DFT results

Task: estimate the HSE06 result for Hf5Te (space group No. 12).
Answer: calculated Eg 0.00 eV

Task: estimate the Stillinger-Weber (force field) result for Hg4STe3 (space group Amm2) (remark: without LO-TO splitting).
Answer: highest optical phonon frequency at Γ 318 cm-1

Q: What does HISS give for Ga2B2N2SbAs (space group No. 8)?
A: The calculated Eg is 0.00 eV.

Q: What does LDA give for Ba2ZrTiN4 (space group P4mm) (-1.2% biaxial strain in the (001) plane)?
A: The calculated smallest direct gap is 0.681 eV.

Q: What does HSE06 give for TaCuCo4 (space group No. 216) (remark: doubtful: the run may have ended in a false, metastable or unconverged electronic or spin state; without LO-TO splitting)?
A: The highest optical phonon frequency at Γ is 384 cm-1.

Q: What does PET-MAD-S 1.6 (machine-learned potential) give for Mg2RhAl2In (space group No. 12) (remark: doubtful: the cell and its end members may not have kept one structure)?
A: The energy relative to the composition-weighted average of Mg2RhAl3 and Mg2RhIn3 in their R-3m forms is 18.20 meV/atom.

Task: estimate the AM05 result for AgAlTe2 (space group I-42d).
Answer: V/N 30.2 Å³ per atom
As measured, it has a volume of 29.31 Å³/atom (diffraction).

Q: What does HSE06 give for Sn2Pb5Si (space group No. 156)?
A: The calculated Eg is 0.00 eV.

Task: estimate the rev-vdW-DF2 result for TiAuAl (space group No. 216).
Answer: V/N 18.7 Å³ per atom

Task: estimate the DD-RSH-CAM result for Sr2NCl (space group No. 166) (on the lattice of Ba2NCl).
Answer: calculated smallest direct gap 3.204 eV

Q: What does OFR2 give for PtAlGe (space group No. 216)?
A: The formation enthalpy is -0.66 eV atom⁻¹.

Q: What does PET-OMAD-S (machine-learned potential) give for LuMo5 (space group No. 123) (remark: without LO-TO splitting)?
A: The highest optical phonon frequency at Γ is 250 cm-1.

Task: estimate the HSE06 result for In5AlN3P3 (space group No. 156) (+1.8% shear strain between [0001] and [1-100]).
Answer: calculated Eg 0.00 eV

Q: What does PET-MAD-S 1.6 (machine-learned potential) give for Sc4AuGa3 (space group No. 123)?
A: The V/N is 19.0 Å³ per atom.

Task: estimate the rev-vdW-DF2 result for rutile NbO2 (at 2.5 GPa).
Answer: V/N 11.9 Å³ per atom
Measurements on NbO2 (I41/a) at ambient pressure find a volume of 11.71 Å³/atom (diffraction).

Q: What does r2SCAN give for MgCdZn4Se2Te4 (space group C222)?
A: The unit-cell edge length a is 6.075 Å, the lattice parameter b is 18.42 Å, the lattice parameter c is 6.074 Å, the ρ_calc is 5.210 g/cm3, the mean nearest-neighbor separation is 2.600 Å and the shortest Zn–X distance (X in the first shell) is 2.517 Å.